DFT results

SCAN predicts that Cu2Co in Fm-3m, cubic has a volume of 13.8 Å³/atom. DFT-PBE gives cubic potassium hexabromorhenate (+1% equibiaxial strain in (111)) (remark: not the ground state) a volume of 34.0 Å³/atom. In experiments on unstrained K2ReBr6 (Fm-3m), the volume is 31.65 Å³/atom (diffraction). RPBE gives Sn3Ge5 in Cm a volume of 30.2 Å³/atom. DFT (LDA) gives Al2GaBAs4 in Cm, monoclinic (+2.4% [100] uniaxial strain) a volume of 20.1 Å³/atom.